First-principles data

Q: What does SevenNet-l3i5 (machine-learned potential) give for tetragonal NaLaZr2O6 in #123?
A: The shear modulus (VRH average) is 68.25 GPa, the VRH-averaged elastic modulus E is 178.9 GPa, the single-crystal elastic constant C11 is 288.8 GPa, the single-crystal elastic constant C12 is 65.97 GPa, the single-crystal elastic constant C13 is 100.6 GPa and the single-crystal elastic constant C33 is 309.9 GPa.

Task: estimate the DFT-PBE result for monoclinic Pt2HfSi in #11.
Answer: atomic volume 17.2 Å³ per atom

Q: What does TPSS give for tetragonal MnCo3PtNi3 in #115?
A: The DOS near E_F (about ±0.2 eV) is 1.294 states/eV per atom, the spin polarisation of the electronic states near the Fermi level is -30.91 % and the largest local magnetic moment (spin contribution) is 2.876 μB.

Task: estimate the DFT (LDA) result for Ge2SSe in Pmn21.
Answer: computed min. direct gap 1.004 eV
Experimentally, Ge2SSe (alloy, Pnma) has a smallest direct gap of 1.38 eV (polarised absorption and photoreflectance).

Q: What does PBE0@PBE give for cubic zinc telluride (+3% [110] uniaxial strain)?
A: The computed min. direct gap is 2.505 eV.
As measured, unstrained ZnTe (cubic, F-43m) has a band gap of 2.25 eV (300 K).

Q: What does DFT (LDA) give for rhombohedral Zn8S3Se5 in #160?
A: The atomic volume is 20.4 Å³ per atom.

Task: estimate the GW (G0W0 from PBE) result for WZ gallium arsenide.
Answer: computed min. direct gap 0.584 eV
Measurements on GaAs (zincblende, F-43m) find a band gap of 1.43 eV.

Task: estimate the DFT (LDA) result for rock salt hafnium nitride (remark: without LO-TO splitting).
Answer: highest optical phonon frequency at Γ 522 cm^-1

Task: estimate the revPBE result for trigonal MgCdSn4O6 in #156.
Answer: atomic volume 19.0 Å³ per atom

Task: estimate the vdW-DF2 result for tetragonal KCuMoN2 in #115 (-0.5% [100] uniaxial strain).
Answer: DOS near E_F (about ±0.2 eV) 0.653 states/eV per atom, E(ε) − E(0) 0.113 meV atom⁻¹ and tension-positive uniaxial stress -0.546 GPa

Task: estimate the MACE-MPA-0 (machine-learned potential) result for Mn3Cu3CdAl5 in P4mm.
Answer: single-crystal elastic constant C44 82.90 GPa

Task: estimate the LAK result for tetragonal CaMnZn in #129.
Answer: DOS near E_F (about ±0.2 eV) 0.516 states/eV per atom, spin polarisation of the electronic states near the Fermi level 3.88 % and largest local magnetic moment (spin contribution) 3.788 μB